Computed values

CoGaSn₂Sb₃ in R3̄m, #166
functional: r2SCAN+rVV10
density: 6.37 g/cm³
energy above competing phases: 196 meV/atom
cohesive energy: 3.26 eV/atom
states at Fermi level: 0.17 per eV per atom

(110) Cs₂Au₂Hg surface in I4/mmm, #139
functional: r²SCAN
surface energy: 0.06 J/m2

PbMgCd₄O₂(OH)₆F₄ in Pm, #6
functional: r2SCAN+rVV10
volume: 10.7 Å³/atom

Al₄Ge₃ in Pnnm, #58
functional: r²SCAN
density: 3.55 g/cm³
energy above competing phases: 31 meV/atom
cohesive energy: 3.68 eV/atom

Y4B in P2/m
functional: r²SCAN
density: 4.42 g/cm³
energy above competing phases: 21 meV/atom
cohesive energy: 4.70 eV/atom
states at Fermi level: 0.75 per eV per atom

NaMnAs in P4/nmm
functional: r²SCAN
volume: 20.5 Å³/atom
lab value: volume 20.87 Å³/atom (diffraction)

LiCu₂NbS₄ in I4̄, #82
functional: r²SCAN
formation energy: -0.88 eV/atom

Mn2AlGe in I4/mmm, (100) surface
functional: r²SCAN
work function: 4.39 eV

ScPtSi in Pnma
functional: r²SCAN
net magnetic moment: 0.00 μB/atom

KLi₆Ni₂N₃ in P3̄m1, #164
functional: r²SCAN
largest atomic moment: 0.72 μB
magnetisation: 0.00 T
size of the spin polarisation at Fermi level: 0.00 %
lead of parallel spins over the best other order: -22.6 meV per magnetic atom

Fe2ScSbS5 in P21/m
functional: HSE06+D3
largest atomic moment: 3.35 μB
magnetisation: 0.00 T
lead of parallel spins over the best other order: -164 meV per magnetic atom

LaCo4Ni in P-6m2
functional: r²SCAN
volume: 14.5 Å³/atom

La₂Fe₃RhGe₄ in P4̄m2, #115, double counting: fixed, bands: r2scan, kelvin: 600
functional: r2SCAN+DMFT at 600 K with a fixed double counting, paramagnetic
paramagnet's gap by DMFT: 0.0 eV
paramagnet's largest lasting local moment along one axis by DMFT: 1.13 μB
largest instantaneous local moment along one axis by DMFT: 2.09 μB

AlB2-type zirconium boride
functional: r²SCAN
volume: 10.3 Å³/atom
lab value: volume 10.18 Å³/atom (diffraction)

PbMg2O4 in Imma
functional: HSEsol
calculated band gap: 2.02 eV

ruthenium diselenide (RuSe₂) in P2₁/m, #11, non-spin-polarized
functional: r2SCAN+rVV10
volume: 20.1 Å³/atom
lab value: RuSe2 (Pa-3): volume 17.41 Å³/atom (diffraction)

PtC in P312
functional: r2SCAN+rVV10
density: 13.93 g/cm³
energy above competing phases: 100 meV/atom
cohesive energy: 6.82 eV/atom
states at Fermi level: 0.78 per eV per atom

MnGa2 in P4/mmm
functional: r²SCAN
net magnetic moment: 0.00 μB/atom

(112̄6) Hf₂Mn₃Al surface in R3̄m, #166
functional: r²SCAN
surface energy: 2.17 J/m2

BiSbS in P-3m1
functional: r2SCAN+rVV10
volume: 28.6 Å³/atom

K2TlBi2F10 in P4/m, (121) surface
functional: r²SCAN
surface energy: 0.22 J/m2

Fe2SiO3Se in Pbam
functional: r2SCAN+rVV10
net magnetic moment: 0.00 μB/atom

LaBiZnO₄ in P4/nmm, #129
functional: r2SCAN+rVV10
density: 6.94 g/cm³
energy above competing phases: 162 meV/atom
cohesive energy: 5.00 eV/atom
states at Fermi level: 0.06 per eV per atom

CsCr₃O₈ in P3̄m1, #164
functional: r2SCAN+U
formation energy: -1.96 eV/atom